Simulation summary

Q: What does DFT-PBEsol give for B2 AlNi in Pm-3m?
A: The cell volume per atom is 11.7 Å³/atom.
In the lab, it shows a volume of 11.96 Å³/atom (diffraction).

Task: estimate the DFT-PBE result for perovskite KZnF3 in Pm-3m.
Answer: cell volume per atom 14.1 Å³/atom
In experiments on it, the volume is 13.29 Å³/atom (diffraction).

Task: estimate the DFT-PBEsol result for zinc-blende GaAs ([110] axis strained uniaxially by -1.5%).
Answer: cell volume per atom 22.5 Å³/atom
In experiments on unstrained GaAs (F-43m), the volume is 22.59 Å³/atom (diffraction).

Q: What does DFT-PBEsol give for NbVCN in P3m1?
A: The cell volume per atom is 9.6 Å³/atom.

Task: estimate the GFN1-xTB (tight binding) result for ordered AlP0.5As0.5 in P3m1.
Answer: cell volume per atom 21.4 Å³/atom

Task: estimate the DFT-PBEsol result for FeNbSb in F-43m.
Answer: cell volume per atom 17.0 Å³/atom

Task: estimate the PET-OMAD-S (machine-learned potential) result for CsCl-type AlRu.
Answer: cell volume per atom 13.2 Å³/atom
As measured, it has a volume of 13.39 Å³/atom (diffraction).

Task: estimate the PET-OMAD-S (machine-learned potential) result for Hf in Fm-3m.
Answer: cell volume per atom 21.6 Å³/atom
In the lab, Hf (P63/mmc) shows a volume of 22.38 Å³/atom (diffraction).

Task: estimate the DFT-r2SCAN result for rock-salt NaCl in Fm-3m.
Answer: cell volume per atom 21.7 Å³/atom
In the lab, it shows a volume of 22.42 Å³/atom (295 K, diffraction).

Task: estimate the DFT-r2SCAN result for tetragonal CsO2 in I4/mmm (+3% biaxial strain in the (110) plane).
Answer: cell volume per atom 24.2 Å³/atom
Measurements on unstrained CsO2 (I4/mmm) find a volume of 24.55 Å³/atom (diffraction).

Task: estimate the PET-OMAD-S (machine-learned potential) result for ordered Zr0.75Ti0.25N in Pm-3m.
Answer: cell volume per atom 11.3 Å³/atom

Q: What does DFT-PBE give for antifluorite Li2Te?
A: The cell volume per atom is 23.1 Å³/atom.
Experimentally, it has a volume of 22.93 Å³/atom (diffraction).

Q: What does DFT-PBEsol give for TaNi2 in I4/mmm?
A: The cell volume per atom is 12.8 Å³/atom.
In experiments on it, the volume is 13.23 Å³/atom (diffraction).

Q: What does DFT-PBEsol give for CdF2 in P42/mnm?
A: The cell volume per atom is 15.2 Å³/atom.
Experiment gives CdF2 (Fm-3m) a volume of 13.03 Å³/atom (diffraction).

Q: What does PBEsol+D3(BJ) give for CsSnAs in P63mc?
A: The cell volume per atom is 33.1 Å³/atom.

Q: What does DFT-r2SCAN give for HfZrCSi in P4/mmm?
A: The cell volume per atom is 16.1 Å³/atom.

Q: What does DFT-PBEsol give for layered perovskite TiSr2O4?
A: The cell volume per atom is 13.4 Å³/atom.
When TiSr2O4 (I4/mmm) is measured, the volume is 13.58 Å³/atom (diffraction).

Q: What does DFT-PBEsol give for MgSrO2 in P4/mmm?
A: The cell volume per atom is 13.8 Å³/atom.

Task: estimate the PET-OMat-S (machine-learned potential) result for Zn2MgS2Se in I-4m2.
Answer: cell volume per atom 22.3 Å³/atom

Q: What does PET-OMAD-S (machine-learned potential) give for half-Heusler NiLuSb in F-43m?
A: The cell volume per atom is 19.9 Å³/atom.
Experimentally, it has a volume of 20.04 Å³/atom (diffraction).

Q: What does GFN1-xTB (tight binding) give for InGaAlP3 in P3m1 (+2.4% uniaxial strain along [0001])?
A: The cell volume per atom is 23.5 Å³/atom.

Q: What does MACE-MPA-0 (machine-learned potential) give for Pd in Fm-3m?
A: The cell volume per atom is 15.5 Å³/atom.
Experiment gives Pd (Fm-3m) a volume of 14.71 Å³/atom (diffraction).

Q: What does PW91 give for NaNCO in R3m (pressurized to 5 GPa)?
A: The cell volume per atom is 12.7 Å³/atom.
As measured, NaNCO (R3m) at ambient pressure has a volume of 13.93 Å³/atom (diffraction).

Task: estimate the MACE-MPA-0 (machine-learned potential) result for W2VTa in P4/mmm.
Answer: cell volume per atom 16.0 Å³/atom

Q: What does DFT-PBE give for NaCl-type KH?
A: The cell volume per atom is 23.1 Å³/atom.
Experimentally, it has a volume of 23.15 Å³/atom (diffraction).

Task: estimate the DFT-PBEsol result for MgCdSSe in P3m1.
Answer: cell volume per atom 25.4 Å³/atom

Q: What does MACE-MPA-0 (machine-learned potential) give for BaCu2Se2 in I4/mmm?
A: The cell volume per atom is 22.4 Å³/atom.
Experiment gives it a volume of 21.52 Å³/atom (diffraction).

Task: estimate the DFT-PBE result for B2 LaMg in Pm-3m ([001] axis strained uniaxially by +1%).
Answer: cell volume per atom 31.3 Å³/atom
When unstrained LaMg (Pm-3m) is measured, the volume is 31.17 Å³/atom (diffraction).

Task: estimate the PET-MAD-S 1.6 (machine-learned potential) result for zinc-blende ZnSe (biaxially strained by +1.6% in the (001) plane).
Answer: cell volume per atom 23.1 Å³/atom
When unstrained ZnSe (F-43m) is measured, the volume is 22.55 Å³/atom (diffraction).

Task: estimate the DFT-PBEsol result for Pb3Se2Te in P-3m1.
Answer: cell volume per atom 30.0 Å³/atom

Q: What does DFT (LDA) give for Pd2HfSi2 in I4/mmm?
A: The cell volume per atom is 15.1 Å³/atom.

Task: estimate the PET-OMAD-S (machine-learned potential) result for LiNO3 in R-3c.
Answer: cell volume per atom 9.5 Å³/atom